DFT results

At the PET-OMAD-S+D3(BJ) (machine-learned potential) level, SiN2 (Pa-3) shows an atomic volume of 7.2 Å³ per atom. According to DD-RSH-CAM, YHCl2 (P63/mmc) (+1% uniaxial strain along [1-100]) has a calculated direct gap E_g,dir of 6.580 eV. At the DFT-r2SCAN level, FePd₄Ni₄ (I4/mmm) (biaxially strained by +3% in the (110) plane) shows an atomic volume of 13.1 Å³ per atom. At the DFT-PBEsol level, ZrTiCrC (P6̄m2) shows an electronic DOS in a window of about ±0.2 eV centered on the Fermi energy of 1.093 states/eV per atom, a degree of spin polarisation around E_F of -26.09 % and a largest atomic spin magnetic moment of 0.590 μB. According to DFT-HSE06, CoCu₃ (Pm3̄m) (remark: without LO-TO splitting) has a highest optical phonon frequency at Γ of 242 1/cm. At the DFT (LDA) level, Co₇Sn (Fm3̄m) (+2.4% [110] uniaxial strain) shows a total magnetic moment per atom of 1.12 Bohr magnetons per atom. At the HSE03 level, CuCo5 (Cmmm) shows a total magnetic moment per atom of 1.59 Bohr magnetons per atom. At the rev-vdW-DF2 level, PtSi2 (Pnnm) shows an electronic DOS in a window of about ±0.2 eV centered on the Fermi energy of 0.341 states/eV per atom, an isotropic shear modulus μ (Hill approximation) of 73.14 GPa, a VRH-averaged elastic modulus E of 188.7 GPa, a ν_H of 0.290, a longitudinal acoustic velocity (polycrystalline average) of 5.375 km/s and a shear sound speed (polycrystalline) of 2.923 km/s. At the MS2 level, GeI₂ (P6₃mc) (at the lattice parameters of GeAt₂) shows a calculated band-gap energy of 2.19 eV. Measurements on unstrained GeI2 (P-3m1) find a band gap of 2.59 eV (optical measurement). According to mBEEF, Sc2ZnSnN4 (Pm) (remark: doubtful) has a m_h* (harmonic average over directions) of 1.647 m_0. At the DFT-r2SCAN level, hexagonal perovskite BaNiO₃ (biaxially strained by -2% in the (0001) plane) (remark: doubtful: two programs disagree under PBEsol) shows a strain-induced change in total energy of 8.651 meV/atom. At the DFT-HSE06 level, BaMg₄GeSi₂ (P4/mmm) shows an electronic DOS in a window of about ±0.2 eV centered on the Fermi energy of 0.084 states/eV per atom. According to MS0, Sc₂TiPd (P4/mmm) (at the lattice parameters of Sc₂ZrPd) (remark: doubtful) has an electronic DOS in a window of about ±0.2 eV centered on the Fermi energy of 1.335 states/eV per atom and an average Fermi velocity of 2.351 10⁵ m/s. According to DFT-PBEsol, GeSi₃C₃Sn (P3m1) (-2% [0001] uniaxial strain) has an atomic volume of 13.8 Å³ per atom. At the DFT-HSE06 level, Al7P2As3Sb2 (Cm) (on the lattice of Ga7P2As3Sb2) shows a calculated direct gap E_g,dir of 1.280 eV. At the DFT-r2SCAN level, Sc2In2GaN5 (R3m) shows an atomic volume of 11.5 Å³ per atom.